Simulation summary

crystal; symmetry; case; functional; remark; result; lab value
CoNi3Ge2Si2; Amm2; -; r²SCAN; -; "unit cell dimension a 3.225 Å; cell parameter along the b axis 6.302 Å; unit cell dimension c 9.461 Å"; -
Ni8SnAs2; P-1; (100) surface, 4.1 Å film; MS-PBEl; -; calculated bandgap 0.0 eV; -
Li2HOCl; No. 99; -; LDA; -; bulk modulus 41 GPa; -
ScPd2Ni; P4/mmm; -; PBEsol; -; bulk modulus 166 GPa; -
InAlTe3; No. 14; -; PET-OMAD-S (machine-learned potential); -; formation energy from the elements -0.3 eV per atom; -
Ru4IrRhCo8; No. 6; -; PBEsol+DMFT; -; calculated bandgap 0.0 eV; -
FrAuSe; Cmcm; Hg substituting for Au, 12.5% Hg; PBEsol; -; calculated energy gap between occupied and unoccupied states 0.252 eV; -
ordered Cd0.5Zn0.5S0.5Se0.5 (1 0 0) surface; No. 31; 6.1 Å film; HSE06; -; calculated bandgap 3.0 eV; Cd0.5Zn0.5S0.5Se0.5 (wurtzite, P63mc): band gap 2.45 eV (film, 300 K, optical transmission)
Cu2HfS3 (1 0 0) surface; No. 11; 18.1 Å film; r²SCAN; -; conduction band minimum below the vacuum level 4.4 eV; -
Ti2HgCl4; P-1; S substituting for Cl (site 2 of 2), 1 in 16; rVV10; -; "unit cell dimension a 3.311 Å; cell parameter along the b axis 5.883 Å; unit cell dimension c 9.229 Å; doped-site bond distance d_avg, averaged over the 3 nearest neighbours 2.436 Å; relative variation of the volume per atom 0.999 %"; -
Mg2RhAl3; R-3m; -; PET-OMat-S (machine-learned potential); -; formation energy from the elements -0.4 eV per atom; -
HfTa2WSi2; No. 42; aluminum-on-silicon substitution (AlSi), 1 in 12; rMS-RPBEl; -; density of electronic states g(E) within roughly 0.4 eV on either side of the Fermi level 0.596 states/eV per atom; -
SrAu3Sn2 (1 0 0) surface; No. 12; 8.3 Å film; LDA; doubtful: it includes the strain energy of another functional's geometry; surface formation energy 0.9 J m-2; -
BiTeO3I; No. 14; antimony-on-bismuth substitution (SbBi), 1 in 4; rVV10; doubtful: the cell isn't fully relaxed; substitution energy E_sub 0.4 eV; -
AlPS3Se; No. 1; chlorine-on-sulfur substitution (ClS) (site 2 of 3), 1 in 18; HSE06; -; "unit cell dimension a 5.647 Å; cell parameter along the b axis 5.899 Å; unit cell dimension c 6.065 Å; doped-site bond distance d_avg, averaged over the 2 nearest neighbours 2.539 Å; relative variation of the volume per atom 2.402 %"; -
Ag3Hg2In3Te8; P-4; Cd substituting for Hg (site 1 of 2), 1 in 4; HSE06; -; "calculated largest gap near EF 0.718 eV; calculated energy gap between occupied and unoccupied states 0.718 eV"; -